Computed values

Fe2TiO5 in Cmcm was studied in hybrid DFT (HSE06), where its largest atomic moment equals 3.94 μB, its magnetisation equals 0.00 T and its lead of parallel spins over the best other order equals -104 meV per magnetic atom.

Within DFT (r2SCAN), rhombohedral Co$_9$NbTa$_2$ in R$\bar{3}$m, rhombohedral is found to have a largest atomic moment of 0.99 μB, a magnetisation of 0.46 T, a size of the spin polarisation at Fermi level of 90 % and a lead of parallel spins over the best other order of 15 meV per magnetic atom.

hexagonal Nb$_4$CoSe$_8$ in P6$_3$/mmc, hexagonal was studied in DFT (r2SCAN), where its largest atomic moment equals 2.09 μB, its magnetisation equals 0.00 T, its size of the spin polarisation at Fermi level equals 0.00 % and its lead of parallel spins over the best other order equals -32 meV per magnetic atom. In experiments on it, the ordered moment is 1.374 μB (2x2 ordered Co-intercalated 2H-NbSe2, for Co, 5.6 K, single crystal neutron diffraction).

MnNi6As in P4/mmm was studied in DFT (r2SCAN), where its largest atomic moment equals 3.60 μB, its magnetisation equals 0.89 T, its size of the spin polarisation at Fermi level equals 25 % and its lead of parallel spins over the best other order equals 10 meV per magnetic atom.

Ti5Ir in Cmmm was studied in DFT (r2SCAN), where its largest atomic moment equals 1.00 μB, its magnetisation equals 0.00 T, its size of the spin polarisation at Fermi level equals 0.00 % and its lead of parallel spins over the best other order equals -21 meV per magnetic atom.

Within DFT (r2SCAN), rhombohedral Al$_{15}$PdMg$_8$O$_{32}$ in R$\bar{3}$m, rhombohedral (remark: the magnetic order is undecided) is found to have a largest atomic moment of 0.55 μB, a magnetisation of 0.02 T and a lead of parallel spins over the best other order of 0.0 meV per magnetic atom.

FeIr7 in Fm-3m was studied in DFT (r2SCAN), where its largest atomic moment equals 3.39 μB, its magnetisation equals 0.00 T, its size of the spin polarisation at Fermi level equals 0.00 % and its lead of parallel spins over the best other order equals -100 meV per magnetic atom.

Within r²SCAN+U, garnet-type Al$_2$Co$_3$Si$_3$O$_{12}$ is found to have a largest atomic moment of 2.68 μB, a magnetisation of 0.00 T and a lead of parallel spins over the best other order of -1 meV per magnetic atom.